Computed values

When Mg$_2$Zn$_3$Sn$_6$ (Cmcm, No. 63) is calculated with HSE06 hybrid DFT, the calculated electronic band gap is 0.0 eV.
When V2RuPt (Cmmm) is calculated with DFT (PBEsol), the bulk modulus is 269 GPa.
We ran r2SCAN meta-GGA on LiBH$_3$ (C2/m, No. 12) and found that its formation energy from the elements is -0.4 eV per atom.
In the lab, BaFeO3 (Pm-3m) shows a bulk modulus of 120 GPa (powder X-ray diffraction in a diamond-anvil cell to 50 GPa). We ran r2SCAN meta-GGA on 6H-BaFeO3 (P63/mmc) and found that its bulk modulus is 143 GPa.
As measured, CoNi (fcc, Fm-3m) has a shear modulus of 69.6 GPa and a Young's modulus of 183.4 GPa (tensile test). We ran r2SCAN meta-GGA on CoNi (P$\bar{6}$m2, No. 187) and found that its G-modulus is 101 GPa and its modulus of elasticity is 263 GPa.
Experiment gives LaS (Fm-3m) a band gap of 0 eV (a metal, no gap). When B1 lanthanum monosulfide is calculated with r2SCAN meta-GGA, the calculated electronic band gap is 0.0 eV.
As measured, MnSb (P63/mmc) has an ordered moment of 3.3 μB (NiAs type, powder, for Mn, 293 K, magnetic form factor extrapolated to zero scattering vector, neutron diffraction) and a saturation magnetisation of 0.89 T (pyrrhotite type, 298 K). We ran r2SCAN meta-GGA on NiAs-type manganese antimonide and found that its maximum on-site magnetic moment is 3.90 Bohr magnetons, its magnetic polarization J is 1.00 T, its absolute DOS spin polarization at E$_F$ is 5 % and its energy advantage of parallel spin alignment over the best alternative arrangement is 80 meV per magnetic atom.
We ran r2SCAN+rVV10 on LiMnO4 (P21/c) and found that its formation energy from the elements is -1.5 eV per atom.
We ran r2SCAN meta-GGA on DyScSb (P4/nmm, No. 129) (remark: 4f moments left out; the magnetic order is undecided) and found that its maximum on-site magnetic moment is 0.29 Bohr magnetons, its magnetic polarization J is 0.05 T, its absolute DOS spin polarization at E$_F$ is 24 % and its energy advantage of parallel spin alignment over the best alternative arrangement is 1 meV per magnetic atom.
When V$_2$SiO$_4$ (Fd$\bar{3}$m, No. 227) (transition: Néel) is calculated with HSE06 fit to orders, the Néel temperature in the mean-field approximation from a fit to HSE06 energies of magnetic configurations is 678 K and the Curie–Weiss temperature Θ$_{CW}$ from a spin-model fit to HSE06 energies of magnetic orders is -2095 K.
We ran r2SCAN meta-GGA on antiperovskite Sc3AlC (Pm-3m) and found that its calculated density is 3.16 g/cm³, its energy relative to competing phases is -145 meV per atom, its E$_{coh}$ per atom is 5.35 eV per atom and its density of states at the Fermi energy is 0.09 per eV per atom.
When nickel tungstate (P2/c, No. 13) is calculated with spin-polarised G₀W₀@HSE06, the energy of the lowest unoccupied d state relative to the CBM (G0W0 on HSE06) is 0.00 eV.